| Crystal | Space group | observed | Functional | E_form [eV per atom] |
|---|---|---|---|---|
| black orthorhombic PbCsI3 | - | formation enthalpy = -538.9 kJ/mol (solution calorimetry in DMSO) | RPBE | -1.1 |
| KCu3S2 | C2/m | - | optB88-vdW | -0.5 |
| orthorhombic LiCsSO4 | Pnma, orthorhombic | - | BLYP | -1.9 |
| cubic Pd3Gd | Pm-3m, cubic | formation enthalpy = -319 kJ/mol (powder, direct synthesis calorimetry) | DFT (r2SCAN) | -0.9 |
| hexagonal WB4 | P6_3/mmc, hexagonal | - | DFT-PBE | -0.2 |
| hexagonal AuYGe | P6_3mc, hexagonal | - | rVV10 | -0.8 |
| rhombohedral InO3H3 | R-3, rhombohedral | InO3H3 (Im-3): formation enthalpy = -895 kJ/mol, or -1.33 eV/atom (298 K) | MS2 | -1.2 |
| orthorhombic α-CuSCN | - | - | optB86b-vdW | 0.2 |